{"formula": "monoclinic IrNi₃Si₄", "sg": "No. 6", "xc": "SevenNet-l3i5 (machine-learned potential)", "incompressibility [GPa]": 179}
{"formula": "CaSnO2", "sg": "P4mm", "xc": "DFT (PBEsol)", "incompressibility [GPa]": 34}
{"formula": "orthorhombic Ba₂TiPbO₆", "sg": "No. 38", "xc": "DFT (PBEsol)", "incompressibility [GPa]": 111}
{"formula": "monoclinic CGeSi₁₀", "sg": "No. 8", "xc": "PET-OMat-S (machine-learned potential)", "incompressibility [GPa]": 91}
{"formula": "tetragonal Ba₂TiTaO₆", "sg": "No. 123", "xc": "DFT (PBE)", "incompressibility [GPa]": 158}
{"formula": "Zr3Al", "sg": "Pm-3m", "xc": "MACE-MPA-0 (machine-learned potential)", "incompressibility [GPa]": 113}
{"formula": "Cu2O", "sg": "Pn-3m", "xc": "r2SCAN meta-GGA", "incompressibility [GPa]": 128, "experimental value": "bulk modulus 111.96 GPa (298 K, adiabatic)"}
{"formula": "rhombohedral Y₂InAl₂N₅", "sg": "No. 160", "xc": "MACE-MPA-0+D3(BJ) (machine-learned potential)", "incompressibility [GPa]": 191}
{"formula": "rhombohedral Fe₂PI", "sg": "No. 166", "xc": "PET-OMat-S (machine-learned potential)", "incompressibility [GPa]": 42}
{"formula": "monoclinic BeHg₃Zn₂Te₆", "sg": "No. 8", "xc": "PET-MAD-S 1.6+D3(BJ) (machine-learned potential)", "incompressibility [GPa]": 46}
{"formula": "hexagonal InTe", "sg": "No. 194", "xc": "r2SCAN+D3(BJ)", "incompressibility [GPa]": 23, "experimental value": "InTe (I4/mcm): bulk modulus 28.7 GPa (high-pressure diffraction)"}
{"formula": "orthorhombic La₂ZrTiO₇", "sg": "No. 36", "xc": "MACE-MPA-0 (machine-learned potential)", "incompressibility [GPa]": 116}
{"formula": "Ga4Al4P7Sb", "sg": "Pm", "xc": "PET-MAD-S 1.6 (machine-learned potential)", "incompressibility [GPa]": 75}
{"formula": "CsCl-type ScRu", "xc": "CHGNet 0.3.0 (machine-learned potential)", "incompressibility [GPa]": 175}
{"formula": "4H diamond (C)", "sg": "P63/mmc", "xc": "DFT-LDA", "incompressibility [GPa]": 464, "experimental value": "C (diamond, Fd-3m): bulk modulus 443 GPa (polycrystal, CVD diamond)"}
{"formula": "wurtzite CdS", "xc": "PET-MAD-S 1.6 (machine-learned potential)", "incompressibility [GPa]": 61, "experimental value": "bulk modulus 62.7 GPa (wurtzite)"}